First-principles data

Task: estimate the PET-MAD-S 1.6 (machine-learned potential) result for bismuth selenide [P2_1/m].
Answer: volume 32 Å³ per atom
In experiments on Bi2Se3 (R-3m), the volume is 28.38 Å³/atom (diffraction).

Q: What does r2SCAN+D3(BJ) give for Pb2CdI6 [P-31m] (-0.75% biaxial strain in the (0001) plane)?
A: The volume is 41 Å³ per atom.

Task: estimate the PBEsol result for ZrZn2Ga [P4/mmm].
Answer: volume 16 Å³ per atom

Task: estimate the r2SCAN+D3(BJ) result for SrSn2N2 [R-3m].
Answer: volume 19 Å³ per atom

Q: What does r2SCAN+rVV10 give for SnGeO3 [R-3]?
A: The volume is 15 Å³ per atom.

Task: estimate the MACE-MPA-0 (machine-learned potential) result for ZrSc [Pmma] (1 + 1 superlattice).
Answer: volume 23 Å³ per atom

Q: What does r²SCAN give for InAl4PAs4 [R3m]?
A: The volume is 23 Å³ per atom.

Q: What does PET-OMAD-S+D3(BJ) (machine-learned potential) give for Ba2AlTaO6 [Fm-3m] (+1% uniaxial strain along [001])?
A: The volume is 12 Å³ per atom.